Simulation summary

Pd, biaxially strained by -2% in the (001) plane
functional: PET-OMat-S (machine-learned potential)
V/N: 15 Å³ per atom
measured: unstrained Pd (Fm-3m): volume = 14.71 Å³/atom (diffraction)

zinc-blende Si0.5Ge0.5 [F-43m], at p = 1.5 GPa
functional: PBE0
theoretical lowest direct bandgap: 3.280 eV